First-principles data

* cubic BiRbCs₂F₆ in Fm3̄m, under biaxial strain of +1.6% in the (001) plane, other dimensions fixed: r2SCAN energy relative to the unstrained structure 2.010 meV per atom, ⟨σ∥⟩ (tension positive) 1.164 GPa
* trigonal AlB₅N₆ in P3m1, uniaxial [11̄00] strain of +1%: PBEsol computed Eg 3.21 eV
* NiFe in R-3m, -1% uniaxial strain along [11-20]: MEAM (force field) atomic volume 11.4 A^3/atom [measured: unstrained NiFe (P4/mmm): volume 11.49 Å³/atom (diffraction)]
* GaB5N6 in P-62m: rev-vdW-DF2 direction-averaged hole mass mh (harmonic mean) 0.923 m_e
* orthorhombic SnCuAg₂ in Pmm2, (001) plane strained biaxially by +1.6%: PBEsol (remark: doubtful) energy relative to the unstrained structure 2.882 meV per atom
* MnCdGa4 in I4/mcm: PBE cell length a 6.318 Å, lattice parameter c 11.10 Å
* trigonal BAlAsN in P3m1: PBEsol atomic volume 12.4 A^3/atom
* PbZnS2 in P-4m2: PET-OMat-S (machine-learned potential) atomic volume 27.3 A^3/atom
* orthorhombic Zn₂MgO₃ in Cmc2₁, uniaxial [010] strain of -1.6%: PBEsol computed Eg 1.26 eV [measured: Zn2MgO3 (alloy, P63mc): band gap 3.99 eV (film, optical transmission)]
* Ge2In2STe4 in Cm, at 2 GPa: r2SCAN atomic volume 27.6 A^3/atom
* ordered W₀.₅Mo₀.₅Te₂, nanosheet: HSE06 EA 3.60 eV
* trigonal AlLiS₂ in P3m1, (0001) plane strained biaxially by +1.5%: PBEsol lowest optical-branch frequency at the BZ center (negative for an imaginary mode) 86.28 cm-1
* rutile GeO2 in P42/mnm, +1.5% uniaxial strain along [001], other dimensions held: GW (G₀W₀@PBEsol) computed lowest direct band-gap energy E_dir 3.301 eV [measured: unstrained GeO2 (rutile, P42/mnm): band gap 4.68 eV]
* Al3PAsSb in P3m1, +2.25% shear strain between [0001] and [11-20]: PET-OMAD-S (machine-learned potential) lowest optical-branch frequency at the BZ center (negative for an imaginary mode) 51.91 cm-1
* tetragonal CoTiSr₂O₆ in P4/mmm: LDA density of states within about 0.2 eV of the Fermi energy 0.428 states/eV per atom, spin polarisation of the electronic states near the Fermi level -86.93 %
* rhombohedral AlGa₅As₆ in R3: PBE transverse acoustic velocity vT in polycrystalline form 2.875 km s⁻¹, elastic-constant Debye temperature TD 330.4 K
* Hf₃SeS₅, nanosheet: HSE06@PBE valence band maximum below the vacuum level 6.64 eV
* TaMo3S8 in Imm2, +1.5% biaxial strain in the (010) plane: r²SCAN+D3(BJ) longest Mo bond length in the first coordination shell 2.423 Å, out-of-plane strain ε⊥ for the (010) orientation -0.455 %
* monoclinic Nb₂TaC₃ in P2/m: PET-OMat-S (machine-learned potential) lowest optical-branch frequency at the BZ center (negative for an imaginary mode) 91.93 cm-1
* TiNbAlC in P-3m1, +2.4% uniaxial strain along [1-100], other dimensions held: PBEsol energy relative to the unstrained structure 7.912 meV per atom, uniaxial tensile stress (negative in compression) 7.334 GPa
* monoclinic Ge₄N₄SO in Cm: HSE06 computed lowest direct band-gap energy E_dir 3.812 eV
* rock-salt AgCl in Fm3̄m, (110) plane strained biaxially by +1.5%: PBE (remark: without LO-TO splitting) top zone-centre optical mode 101 cm-1 [measured: unstrained AgCl (Fm-3m): highest zone-centre phonon 119 cm⁻¹ (25 K, far-infrared reflection)]
* Na2SiO3 in Cmc21, +2% biaxial strain in the (010) plane: PET-OMAD-S (machine-learned potential) energy relative to the unstrained structure 3.560 meV per atom, ⟨σ∥⟩ (tension positive) 2.106 GPa
* Al2PSb in P3m1, on the lattice of Al2PAs: PBE+D3(BJ) density of states within about 0.4 eV of the Fermi energy 0.068 states/eV per atom
* trigonal CdGeN₂ in P3m1, (0001) plane strained biaxially by +3%: PET-OMat-S (machine-learned potential) atomic volume 14.7 A^3/atom
* monoclinic PtTiS₂Se₂ in Pm: SevenNet-l3i5+D3(BJ) (machine-learned potential) bulk modulus B 56 GPa
* Hf2Ti3O10 in C2/m: LAK computed lowest direct band-gap energy E_dir 2.159 eV
* trigonal Te: revPBE (remark: doubtful: it relaxed to a cell whose proportions differ from the given one's by over 8%) bulk modulus B 10 GPa [measured: bulk modulus 23 GPa (298 K, isothermal)]
* monoclinic ordered Ta₀.₂₅Nb₀.₇₅P in C2, (001) plane strained biaxially by -3%: PBEsol energy relative to the unstrained structure 44.59 meV per atom, ⟨σ∥⟩ (tension positive) -16.33 GPa
* monoclinic NbYO₄ in P2₁: HSE03 computed Eg 3.84 eV [measured: NbYO4 (C2/c): optical gap 4.4 eV (at an unstated temperature, from Tauc plots of transmittance, on a single crystal)]
* monoclinic Al₆AgAuHf₄ in C2/m, (001) plane strained biaxially by -1%: PBEsol longest Ag bond length in the first coordination shell 2.605 Å, out-of-plane strain ε⊥ for the (001) orientation 0.631 %
* trigonal ordered Sc₀.₅Al₀.₅N in P3m1: PBE computed Eg 3.16 eV